urea (CH4N2O), at 6 GPa by r2SCAN+rVV10 → cell volume per atom 7.2 A^3/atom [measured: CH4N2O (P-421m) at ambient pressure: volume 9.37 Å³/atom (293 K, diffraction)]
InCuS2 (Aem2) by MACE-MPA-0 (machine-learned potential) → cell volume per atom 21.9 A^3/atom [measured: InCuS2 (I-42d): volume 21.20 Å³/atom (diffraction)]
In2MoO6 (I-42m) by DFT (PBEsol) → cell volume per atom 12.9 A^3/atom
SnRb2Cl4I2 (I4/mmm) by revTPSS → cell volume per atom 36.1 A^3/atom
Sn4AgCu3Zr2 (C222) by DFT (r2SCAN) → cell volume per atom 19.7 A^3/atom
SnNi3 (I4/mmm) by OFR2 → cell volume per atom 12.4 A^3/atom [measured: SnNi3 (Fm-3m): volume 13.37 Å³/atom (diffraction)]
3R graphite (C), +0.75% uniaxial strain along [11-20] by rev-vdW-DF2 → cell volume per atom 8.8 A^3/atom [measured: unstrained C (R-3m): volume 8.74 Å³/atom (diffraction)]
AlRu6Ti5 (Immm) by vdW-DF3-opt2 → cell volume per atom 14.2 A^3/atom
Cu3Ag3P2S8 (P1) by hybrid DFT (HSE06) → cell volume per atom 19.5 A^3/atom
Zn2Au (Immm) by PET-OMat-S (machine-learned potential) (remark: doubtful) → cell volume per atom 15.9 A^3/atom
Sn2Fe (I4/mcm), -0.8% biaxial strain in the (001) plane by PET-OMat-S (machine-learned potential) → cell volume per atom 19.0 A^3/atom [measured: unstrained Sn2Fe (I4/mcm): volume 18.97 Å³/atom (diffraction)]
MnCu4Zn5 (P4/mmm) by DFT (PBEsol) → cell volume per atom 12.4 A^3/atom
Zr2SiC (P63/mmc) by PET-OMat-S (machine-learned potential) → cell volume per atom 16.3 A^3/atom
ZnCd3MgS3Se2 (P1), P1 order with 47% unlike pairs by SevenNet-0 (machine-learned potential) → cell volume per atom 25.6 A^3/atom
CdAg2SiO4 (I-4) by DFT (r2SCAN) → cell volume per atom 13.4 A^3/atom
FeCuS2 (I-4), +1.5% uniaxial strain along [001] by DFT (PBEsol) → cell volume per atom 17.0 A^3/atom [measured: unstrained FeCuS2 (I-42d): volume 18.22 Å³/atom (diffraction)]